Formula & Symmetry & Case & Functional & Remark & Result & lab value \\
\hline
BaYbCu2Se2F2 & P4mm, #99 & - & HSE06 hybrid DFT & - & R at 589 nm 20.84 %; refractive index at a wavelength of 589 nm 2.680; Im(ñ) at 589 nm 0.000; refractive index at a wavelength of 193 nm 2.119; Im(ñ) at 193 nm 1.313 & - \\
Au5Sn & R32 & +3% shear strain between [0001] and [1-100] & DFT-LDA & - & electronic density of states near the Fermi level (within about 0.2 eV) 0.286 states/eV per atom & - \\
Fe3IrN & Pm-3m & - & HSE12 & - & net spin moment 2.00 μB/atom & - \\
NaRuO3 & P2_1/m, #11 & - & r2SCAN meta-GGA & - & formation energy per atom -1.37 eV/atom & - \\
GaScIn2N4 & I-4m2 & - & RPA@r²SCAN & - & formation energy per atom -0.43 eV/atom & - \\
Ga2Al2As3Sb & R3m, #160 & - & MS-B86bl & - & atomic volume 25.0 Å³/atom & - \\
Li2HgGeS2Se2 & Fmm2, #42 & (001) biaxial strain, ε_∥ = +2%, ε_⊥ = 0 & HSE06 hybrid DFT & - & calculated VBM–CBM gap 2.00 eV & - \\
HfMnRhCu & P-42m, #111 & - & DFT (PBEsol) & - & electronic density of states near the Fermi level (within about 0.4 eV) 0.660 states/eV per atom; spin polarization ratio near the Fermi energy -38.75 %; maximum site-projected spin moment 3.402 μ_B & - \\
Ti2VAu & P4_2/mmc, #131 & - & DFT (PBEsol) & without LO-TO splitting & maximum zone-center phonon frequency (no LO-TO splitting) 355 cm^-1 & - \\
γ-trititanium pentoxide & - & uniaxially strained by -2.4% along [100] & r2SCAN meta-GGA & - & atomic volume 10.5 Å³/atom & unstrained Ti3O5 (C2/c): volume 10.68 Å³/atom (300 K, diffraction) \\
In2Ga2N3As & P3m1 & -0.8% uniaxial strain along [0001] & r2SCAN meta-GGA & - & atomic volume 16.1 Å³/atom & - \\
Zr4TiC2Se & P-6m2, #187 & - & DFT (PBEsol) & - & electronic density of states near the Fermi level (within about 0.2 eV) 0.444 states/eV per atom; Hill-averaged shear modulus G_H 90.31 GPa; Young's modulus (Voigt–Reuss–Hill average) 222.0 GPa; C11 268.3 GPa; C12 75.79 GPa; C13 77.17 GPa & - \\
Ga2Al4P3Sb3 & P-4m2 & -3.6% biaxial strain in the (001) plane, other dimensions held & rMGGAC & - & orientationally averaged effective hole mass (harmonic average) 0.272 m_e & - \\
CaMgNiGa2 & P4/mmm, #123 & - & PET-OMat-S (machine-learned potential) & without LO-TO splitting & maximum zone-center phonon frequency (no LO-TO splitting) 395 cm^-1 & - \\
Rb2LiInH6 & Fm-3m & - & DFT (PBEsol) & - & orientationally averaged effective hole mass (harmonic average) 0.446 m_e; Hill-averaged shear modulus G_H 21.50 GPa; Young's modulus (Voigt–Reuss–Hill average) 51.40 GPa; Poisson's ratio from the Hill-averaged bulk and shear moduli 0.195; longitudinal sound velocity v_l (polycrystalline) 3.986 km s⁻¹ & - \\
BiAsO4 (bismuth(III) arsenate) & I4_1/amd, #141 & in the BiTaO4 lattice & DFT (PBEsol) & - & median of the optical transition energies 5.920 eV & - \\